First-principles data

| Crystal | Symmetry | System | Method | Remark | Result | experiment |
|---|---|---|---|---|---|---|
| Ag6Mo10O33 | P-1 | - | BLYP | it relaxed far from the starting structure | heat of formation -1.75 eV/atom | - |
| A15 Ti3Ir | Pm-3n | - | revPBE | - | Ti spin magnetic moment m_s 0.00 Bohr magnetons | - |
| MoBr3 | Pmmn | - | vdW-DF3-opt2 | - | cell length a 6.000 angstrom; b 11.324 angstrom; cell length c 6.549 angstrom | a = 6.077, b = 11.442, c = 6.605 Å (X-ray diffraction, on the paper's own axes) |
| CrB-type YSi | - | - | GGA-PBEsol | - | cell length a 4.234 angstrom; b 10.457 angstrom; cell length c 3.806 angstrom | a = 4.25, c = 3.83 Å (on the paper's own axes) |
| trippkeite CuAs2O4 | - | - | vdW-DF-cx | - | heat of formation -1.04 eV/atom | - |
| HgSb4S8 | C2/c | on the r2SCAN+rVV10 structure | G0W0 from r2SCAN, plus r2SCAN's shift by spin-orbit coupling | - | theoretical minimum vertical gap between the valence and conduction bands 1.88 eV | - |
| CaTe2O5 | P21/c | - | GGA-PBE | of the electrons alone, at long wavelengths | index of refraction 1.91; birefringence 0.197 | - |
| spinel CdCr2S4 | Fd-3m | - | r2SCANh | - | volume 19.4 Å3/atom | volume 19.05 Å³/atom (diffraction) |
| zinc blende AlAs | - | - | r²SCAN | - | polycrystalline shear modulus G 45.3 GPa; aggregate Poisson's ratio 0.251; elastic constant C44 58.6 GPa; elastic constant C66 58.6 GPa | shear modulus 44 GPa, Poisson's ratio 0.27, C44 57 GPa (zincblende, 298 K) |
| BiTeCl | P63mc | - | BLYP | it relaxed far from the starting structure | volume 53.8 Å3/atom | - |
| 3R-AgGaO2 | - | - | r2SCAN, at 300 K with vibrations | - | volume 12.1 Å3/atom | AgGaO2 (Pna21): volume 13.59 Å³/atom (293 K, diffraction) |
| ilmenite NiTiO3 | R-3 | - | r2SCAN+D4 | without LO-TO splitting | highest Γ-point phonon frequency 699 cm-1 | highest zone-centre phonon 705 cm⁻¹ (powder, Raman spectroscopy) |
| NiNb2O6 | Pbcn | - | PBE0 | - | theoretical bandgap energy 5.04 eV | band gap 2.2 eV (columbite-type orthorhombic) |
| body-centered orthorhombic BeH2 | - | - | vdW-DF2 | - | elastic constant C33 87.1 GPa; elastic constant C44 34.9 GPa; elastic constant C66 21.9 GPa | - |
| In2BP3O12 | P63/m | - | HSEsol | - | cell length a 8.188 angstrom; cell length c 7.752 angstrom | a = 8.17, c = 7.737 Å (293 K, diffraction) |
| pyrite-type OsTe2 | - | - | LAK | - | volume 23.1 Å3/atom | volume 21.81 Å³/atom (diffraction) |
| chalcopyrite CuAlS2 | I-42d | - | PBE+D3 | - | heat of formation -0.82 eV/atom | - |
| Tl4PbTe3 | I4/mcm | - | r2SCAN+rVV10 | - | volume 32.3 Å3/atom | volume 31.96 Å³/atom (diffraction) |
| NaCl-type TbN | - | - | optB88-vdW | 4f levels left out | theoretical bandgap energy 0.05 eV | - |
| SnP2S6 | R3 | geometry: r2SCAN-rVV10 | mBJ | - | theoretical minimum vertical gap between the valence and conduction bands 2.04 eV | - |
| triclinic ZnMoO4 | - | - | revPBE+D3 | D3 may have made this false | heat of formation -1.70 eV/atom | formation enthalpy -1139.7 kJ/mol |
| Cr2SiO4 | Fddd | - | revPBE+D3 | D3 may have made this false | heat of formation -2.00 eV/atom | - |
| titanite-type CaSi2O5 | - | - | r2SCAN+D4 | - | volume 10.0 Å3/atom | volume 10.00 Å³/atom (diffraction) |
| D03-ordered Fe3Al | - | - | r2SCAN0 | - | Fe spin magnetic moment m_s 3.32 Bohr magnetons | ordered moment 2.14 μB (D03, for Fe, the other Fe site, not Fe1) |